DFT-PBEsol predicts that ordered Cd<sub>0.5</sub>Zn<sub>0.5</sub>SnAs<sub>2</sub> (I-4) (at 6 GPa) (remark: doubtful: the gap is so narrow that the bands may be crossed or inverted) has a theoretical energy gap of 0.03 eV.

DFT-PBEsol gives MgGeN<sub>2</sub> (R-3m) an atomic volume of 9.5 Å3/atom.

PET-OMat-S (machine-learned potential) predicts that In<sub>2</sub>BP<sub>2</sub>Sb (P3m1) (remark: doubtful: the cell is unstable against strain in DFT) has a bulk modulus K of 51 GPa.

DFT (LDA) predicts that TaGe (Pnma) (remark: doubtful: it includes the strain energy of another functional's geometry) has a formation enthalpy of -0.14 eV atom⁻¹.

r²SCAN+D4 gives Cu2AlGaSe2Te2 (C2) a formation enthalpy of -0.48 eV atom⁻¹.

DFT (LDA) predicts that B<sub>3</sub>N<sub>2</sub>P (I-4m2) has a lowest optical-branch frequency at the BZ center (negative for an imaginary mode) of 361.1 cm⁻¹.

DFT-HSE06 predicts that ordered Sr<sub>0.5</sub>Ca<sub>0.5</sub>Cd<sub>2</sub>O<sub>3</sub> (C2) has a highest zone-center phonon frequency of the computed cell of 479.2 cm⁻¹ and a mixing enthalpy with respect to C2/m SrCa<sub>5</sub>O<sub>6</sub> and C2/m SrCd<sub>5</sub>O<sub>6</sub> of -8.208 meV atom⁻¹.

DFT-PBEsol gives Hf<sub>2</sub>AlC (C2/m) an atomic volume of 16.3 Å3/atom.

revTPSS predicts that Al<sub>3</sub>N<sub>2</sub>Sb (P3m1) (remark: doubtful) has a DOS near E<sub>F</sub> (about ±0.4 eV) of 0.201 states/eV per atom.

DFT-r2SCAN predicts that CuZnHgBSe<sub>4</sub> (I-4) (on the lattice of CuZnHgBS4) has a mean NN distance of 2.135 Å and a d<sub>avg</sub> (Se site to first-shell neighbours) of 1.988 Å.

DFT-HSE06 predicts that Cs<sub>2</sub>PbSeSO<sub>8</sub> (R3m) has a theoretical energy gap of 5.35 eV.

DFT-HSE06 gives MgTe (F-43m) (-1.2% uniaxial strain along [001]) a theoretical minimum direct band gap of 3.235 eV. In the lab, unstrained MgTe (F-43m) shows a band gap of 3.5 eV (quoted in the Experimental column of Table 1).